Computed values

## orthorhombic ZrHfN2 (No. 59)
optB88-vdW results
density of states within about 0.2 eV of the Fermi level: 0.305 states/eV per atom

## rhombohedral AgAlS2 (No. 166), biaxial ε_∥ = -1%, (0001) plane
r2SCAN results
volume: 19 Å³/atom
measured: unstrained AgAlS2 (P3m1): volume 18.14 Å³/atom (diffraction)

## tetragonal InGa2P3 (No. 119), pressurized to 8 GPa
PET-MAD-S 1.6 (machine-learned potential) results
lowest optical phonon at the zone centre (negative if imaginary): 67.97 cm⁻¹
mean lattice thermal conductivity at 300 K: 47.87 W/(m K)
lattice thermal conductivity across the c axis at 300 K: 55.25 W/(m K)
mean lattice thermal conductivity at 300 K with a single isotope of each element: 50.19 W/(m K)

## monoclinic Bi2S2Te (No. 12), uniaxial strain ∥ [100]: -1.5%
r²SCAN+D3(BJ) results
volume: 29 Å³/atom

## monoclinic SnSi2Ge3N8 (No. 6)
PBEsol results
static dielectric constant: 12

## PbFCl-type SrFBr
r2SCAN results
lattice constant a: 4.225 Å
lattice constant c: 7.383 Å
density: 4.699 g/cm³
mean distance to the nearest neighbour: 2.753 Å
measured: a = 4.217, c = 7.337 Å

## InSe (Pnnm)
PET-OMAD-S (machine-learned potential) results
bulk modulus: 30 GPa
measured: InSe (3-layer polytype, R3m): bulk modulus 35 GPa (ultrasonic measurement)

## cubic K2LiGaF6 (No. 225)
LDA results
calculated band gap: 6.4 eV

## Ag2B2STe2Se (C2)
PBEsol results
remark: doubtful
mean electronic relative permittivity: 10.90
long-wavelength refractive index (mean over directions): 3.302

## Ca2LaO3 (P-3m1)
SCAN+rVV10 results
remark: doubtful: it includes the strain energy of another functional's geometry
formation energy: -3.2 eV/atom

## orthorhombic Pt2Pd2Hg (No. 71)
optB86b-vdW results
density of states within about 0.2 eV of the Fermi level: 1.210 states/eV per atom

## rhombohedral BaB2HfO6 (No. 148)
LMBJ results
calculated smallest direct gap: 6.927 eV